Compound  Symmetry  Method  Volume [Å³/atom]  experimental value
terbium calcium oxyborate  Cm  r2SCAN  12.4  -
Pb5Zr2Ti3O15  Pmm2  r2SCAN  13.7  -
InTeS  P2_1/c  r²SCAN+rVV10  27.6  -
CeB2C  R-3m  r2SCAN  11.9  volume = 11.85 Å³/atom (diffraction)
LuMoO4Cl  P-1  r2SCAN  16.7  -
orthorhombic Li2NiO2  -  r²SCAN+U  9.2  volume = 9.39 Å³/atom (diffraction)
AgB4O6F  C2  r²SCAN+rVV10  11.1  -
Rb2ThSi3O9  P6_3/m  r2SCAN  16.4  volume = 16.34 Å³/atom (293 K, diffraction)
SrIr2As2  I4/mmm  r2SCAN  20.2  -
TlEr2Cu3S5  Cmcm  r2SCAN  19.8  -
Ca2Ti7O16  R-3  r2SCAN  10.4  -
Li2Sr6Cr2ON8  P-1  r2SCAN  15.1  volume = 15.15 Å³/atom (diffraction)
NaBaPdH3  P63/mmc  r2SCAN  16.1  -
InGaAsP  R3m  r²SCAN+rVV10  24.0  -
SrBiO3  R3  r2SCAN  16.4  SrBiO3 (P21/c): volume = 15.38 Å³/atom (diffraction)
marokite (CaMn2O4)  -  r²SCAN+U  10.9  volume = 10.64 Å³/atom (2 K, diffraction)
CuAu-ordered copper indium telluride  P-4m2  r²SCAN+rVV10  29.8  CuInTe2 (I-42d): volume = 29.33 Å³/atom (diffraction)
NaWO3  Pm-3m  r2SCAN  11.7  volume = 11.50 Å³/atom (diffraction)
MnInAlTe4  I-4  r²SCAN+rVV10  33.2  -
bismuth copper oxysulfide  P4/nmm  r2SCAN  16.1  -
Sc4ZrN5  Immm  r2SCAN  11.5  -
Ba3Sc(CO3)F7  Cmcm  r2SCAN  15.4  volume = 15.43 Å³/atom (diffraction)
Ba4FeRuO8  Cmmm  r²SCAN+U  15.5  -
uranyl fluoride  R-3m  r²SCAN+rVV10  15.3  volume = 16.03 Å³/atom (diffraction)
AgAsSe2  R-3m  r2SCAN  21.4  volume = 22.54 Å³/atom (diffraction)
molybdenum difluoride dioxide  Cmcm  r²SCAN+rVV10  12.6  -
SrZrTeO6  P-31c  r2SCAN  14.8  -
FeGaIrO6  P-31c  r²SCAN+U  10.4  -
Tl-1212 TlBa2PrCu2O7  -  r2SCAN  14.8  -
TlSbP2S6  P2_1  r²SCAN+rVV10  24.2  -
AgVTeO6  P-31c  r2SCAN  12.6  -
SrB2C2  I4/mcm  r2SCAN  11.8  -